DFT results

At the r2SCAN level, Al2Mn2Sb (No. 12) shows a V/N of 17.5 Å3/atom.
According to r2SCAN, Ge8N16OSc24 (No. 187) (ISPIN = 1) has a V/N of 13.8 Å3/atom.
According to r2SCAN, ReIr (P-6m2) has a V/N of 14.3 Å3/atom.
According to r2SCAN+rVV10, Se4SnZr (No. 164) has a V/N of 26.0 Å3/atom.
According to r2SCAN+U+rVV10, Cu8MnV7O32 (Cm) has a V/N of 10.6 Å3/atom.
At the PBEsol level, Hf12N7Zr (No. 148) shows a V/N of 14.8 Å3/atom.
At the r2SCANh level, Bi15O40ScZr8 (No. 1) shows a V/N of 13.3 Å3/atom.
At the r2SCAN level, SrHfO3 (Pnma) shows a V/N of 13.7 Å3/atom.
At the r2SCAN+D4 level, BrIr2La4 (No. 166) shows a V/N of 31.9 Å3/atom.
At the r2SCAN+rVV10 level, CuSb3Ti2 (No. 115) shows a V/N of 19.5 Å3/atom. When it is measured, the volume is 22.18 Å³/atom (diffraction).
At the r2SCAN level, AsFe53 (No. 155) shows a V/N of 12.2 Å3/atom.
According to r2SCAN+rVV10, BaSrLaBiO6 (P-1) has a V/N of 16.3 Å3/atom.
According to r2SCAN+rVV10, ordered CdTe0.2S0.8 (No. 160) has a V/N of 26.8 Å3/atom.
According to r2SCAN, Ge4LaNi6 (No. 187) has a V/N of 14.0 Å3/atom.
According to revTPSS, B2Co5Sc2Ta (No. 127) has a V/N of 11.4 Å3/atom.
At the r2SCAN level, BrCa2Co2 (No. 194) shows a V/N of 22.2 Å3/atom.
At the r2SCAN+U level, Ba15CoCu8O24 (No. 1) shows a V/N of 16.9 Å3/atom.
At the r2SCAN level, lutetium orthoarsenate (No. 88) shows a V/N of 11.2 Å3/atom. Experiment gives LuAsO4 (I41/amd) a volume of 12.53 Å³/atom (diffraction).
According to r2SCAN+rVV10, Ag2HgSe4Sn (No. 121) has a V/N of 27.7 Å3/atom. In the lab, Ag2HgSe4Sn (Pmn21) shows a volume of 27.13 Å³/atom (diffraction).
At the r2SCAN level, FeSiB (C2/m) shows a V/N of 10.0 Å3/atom.
At the r2SCAN level, Fe3In3Si2 (No. 2) shows a V/N of 16.3 Å3/atom.
According to r2SCAN+D4, As2Te4Zr5 (No. 166) has a V/N of 24.6 Å3/atom.
According to r2SCAN, cubic SrRuO3 (Pm-3m) has a V/N of 12.2 Å3/atom. Experiment gives SrRuO3 (Pnma) a volume of 12.08 Å³/atom (diffraction).
According to HSE06, Al7Ge8O28Sb (No. 1) has a V/N of 11.7 Å3/atom.